Simulation summary

When SrO [P63/mmc] is calculated with N12 (remark: doubtful), the VRH Poisson's ratio is 0.336 and the polycrystalline longitudinal elastic wave velocity vl is 5.106 km s⁻¹. As measured, SrO (cubic, Fm-3m) has a Poisson's ratio of 0.21 (polycrystal, 293 K). As measured, SrO (phase not stated) has a longitudinal speed of sound of 5.899 km/s (80 K, Hill average of single-crystal elastic constants).
When In4Ag [R-3m] is calculated with DFT-r2SCAN, the average volume per atom is 24.1 Å^3/atom.
When Al2IrCo [I4/mmm] is calculated with revTPSS, the average volume per atom is 12.4 Å^3/atom.
We ran SevenNet-0 (machine-learned potential) on YLa5As6 [C2/m] and found that its G_Hill is 27.29 GPa, its VRH Young's modulus is 71.68 GPa, its VRH Poisson's ratio is 0.313, its polycrystalline longitudinal elastic wave velocity vl is 4.107 km s⁻¹, its vt (polycrystal) is 2.141 km s⁻¹ and its θD^el is 233.1 K.
We ran DFT-HSE06 on 1T-CrTe2 (on the lattice of NbTe2) and found that its DOS within ~0.2 eV of EF is 0.327 states/eV per atom, its spin polarisation of the electronic states near the Fermi level is 31.57 % and its largest atomic spin magnetic moment is 3.224 μ_B.
We ran DFT-PBEsol on Zr5Co2SiGe3 [P3m1] and found that its ρ is 6.819 g/cm³, its mean distance to the closest neighbouring atom is 2.640 Å, its a is 4.306 Å, its unit-cell edge length c is 12.43 Å and its average distance from the Zr site to its first coordination shell is 3.004 Å.
We ran DFT-PBEsol on NiCr5 [Cmmm] (remark: doubtful) and found that its average volume per atom is 11.2 Å^3/atom.
When MoTiN2 [R-3m] is calculated with DFT-r2SCAN, the ρ is 7.286 g/cm³, the mean distance to the closest neighbouring atom is 2.115 Å, the a is 2.997 Å, the unit-cell edge length c is 15.10 Å and the Mo-site bond length averaged over the 6 nearest neighbours is 2.191 Å.
When Cu2MgSiS2TeSe [Cc] is calculated with DFT-r2SCAN, the average volume per atom is 21.8 Å^3/atom.
We ran DFT-HSE06 on MgCdSSe [R3m] and found that its average volume per atom is 25.8 Å^3/atom.
When Cu4CdCaO6 [Pmm2] (+0.5% biaxial strain in the (001) plane) is calculated with PBEsol+DMFT, the largest lasting magnetic moment of any d shell in the paramagnetic regime is 0.835 μ_B and the max. d-shell μ_inst is 0.936 μ_B.
We ran AM05 on PbAuSb [F-43m] and found that its DOS within ~0.2 eV of EF is 0.313 states/eV per atom and its average Fermi velocity is 7.073 10⁵ m/s.
When RuPt2AgAu4 [R-3m] is calculated with DFT-r2SCAN, the average volume per atom is 16.7 Å^3/atom.
We ran DFT-r2SCAN on Al4Co5Ni [P4/mmm] (at 5 GPa) and found that its DOS within ~0.2 eV of EF is 0.462 states/eV per atom, its spin polarisation of the electronic states near the Fermi level is -43.84 % and its largest atomic spin magnetic moment is 1.250 μ_B.
We ran DFT-PBEsol on ordered LaAl0.5Ga0.5O3 [R-3] and found that its ΔEf is -3.13 eV atom⁻¹.
We ran EV93 on GeI2 [P63mc] and found that its hole eff. mass (directional harmonic avg.) is 1.519 m_e.
We ran SCAN+rVV10 on SnNbHfS6 [P-31m] and found that its DOS within ~0.4 eV of EF is 0.356 states/eV per atom.
We ran HSE06+D3 on HgBrI [Cmc21] (at 1 GPa) and found that its calculated Eg is 3.05 eV. As measured, HgBrI (alloy, Cmc21) at ambient pressure has a band gap of 2.7 eV (approximate absorption edge from UV-vis diffuse reflectance).
We ran DFT-PBEsol on CsLaSe2 [R-3m] and found that its θD^el is 194.5 K.
When ZnCu2GeSe4 [Ama2] is calculated with PET-MAD-S 1.6 (machine-learned potential), the vt (polycrystal) is 2.220 km s⁻¹ and the θD^el is 264.4 K. In experiments on ZnCu2GeSe4 (I-42m), the Debye temperature is 260 K (polycrystal, from elastic constants, from ultrasonic pulse-echo speeds of sound).
We ran v2-sregTM on ordered Cd0.75Hg0.25S [Amm2] (-1.5% biaxial strain in the (010) plane) and found that its calculated minimum vertical band gap is 0.941 eV.
When Co4Pd4PtRu4 [I4/m] is calculated with DFT-r2SCAN, the DOS within ~0.4 eV of EF is 1.097 states/eV per atom, the spin polarisation of the electronic states near the Fermi level is -23.27 % and the largest atomic spin magnetic moment is 2.137 μ_B.
We ran DFT-PBEsol on BiAuCs2 [Cmcm] and found that its hole eff. mass (directional harmonic avg.) is 1.129 m_e, its G_Hill is 4.42 GPa, its VRH Young's modulus is 11.89 GPa, its VRH Poisson's ratio is 0.344 and its polycrystalline longitudinal elastic wave velocity vl is 1.683 km s⁻¹.
We ran DFT-PBEsol on Ir3Co [I4/mmm] (+2% uniaxial strain along [001]) and found that its uniaxial stress (+ tensile, − compressive) is 8.291 GPa.
We ran DFT-PBEsol on AgNiB2Br8 [P-3m1] and found that its ΔEf is -0.33 eV atom⁻¹.
When HfGd3O [P-4m2] is calculated with DFT-HSE06, the ΔEf is -0.97 eV atom⁻¹.
When InLaS2 [R-3m] (at 1.5 GPa) is calculated with DFT-HSE06, the average volume per atom is 28.1 Å^3/atom.
We ran DFT-HSE06 on PbRhZrLi [F-43m] and found that its ΔEf is -0.72 eV atom⁻¹.
We ran DFT (LDA) on C6F6 [P21/c] and found that its calculated Eg is 3.84 eV. As measured, C6F6 (fluorographene) has an optical gap of 3.1 eV (fluorinated graphene paper, approximate, optical transmission).
When BiAg2Pd3 [Cmmm] is calculated with PET-OMat-S (machine-learned potential), the average volume per atom is 17.8 Å^3/atom.
We ran SCAN on BiAgTe2 [I-42d] (remark: doubtful: it includes the strain energy of another functional's geometry) and found that its ΔEf is 0.00 eV atom⁻¹.
We ran DFT-PBEsol on Ga2Ni4FeMn [P4/mmm] (+3% uniaxial strain along [001], other dimensions held) and found that its DOS within ~0.2 eV of EF is 0.703 states/eV per atom, its spin polarisation of the electronic states near the Fermi level is -45.12 %, its largest atomic spin magnetic moment is 3.241 μ_B and its uniaxial stress (+ tensile, − compressive) is 6.633 GPa.